Computed values

In the lab, unstrained BeO (bromellite, P63mc) shows a highest zone-centre phonon of 1097 cm⁻¹ (Raman). With MACE-MPA-0 (machine-learned potential), we obtain for bromellite (beryllium oxide) (biaxially strained by +1.6% in the (10$\bar{1}$0) plane) (remark: without LO-TO splitting) an ω$_{max}$(Γ) of 845 1/cm.
With PET-OMAD-S (machine-learned potential), we obtain for Ti$_2$SiGe in #71 (remark: without LO-TO splitting) an ω$_{max}$(Γ) of 356 1/cm.
With MACE-MPA-0 (machine-learned potential), we obtain for ZrRuCo5Ge6 in Cmm2 (remark: without LO-TO splitting) an ω$_{max}$(Γ) of 315 1/cm.
Experiment gives unstrained HgSe (F-43m) a highest zone-centre phonon of 133 cm⁻¹ (90 K, Raman scattering). Calculations on zinc-blende HgSe in F-43m (+2.4% biaxial strain in the (001) plane) with PBEsol+D3 (remark: doubtful: differences from other cells or methods may come from unequal k-meshes, smearings or other settings; without LO-TO splitting) yield an ω$_{max}$(Γ) of 138 1/cm.
Calculations on GaInPAs in #25 with PBE (remark: without LO-TO splitting) yield an ω$_{max}$(Γ) of 306 1/cm.
With PBE, we obtain for Ag$_3$Hf in #221 (remark: without LO-TO splitting) an ω$_{max}$(Γ) of 126 1/cm.
With PET-OMat-S (machine-learned potential), we obtain for Ge$_2$Si in #225 (remark: without LO-TO splitting) an ω$_{max}$(Γ) of 215 1/cm.
Calculations on a sheet of Mg2H2O3 (+3% biaxial strain in its plane) with LDA (remark: without LO-TO splitting) yield an ω$_{max}$(Γ) of 3831 1/cm.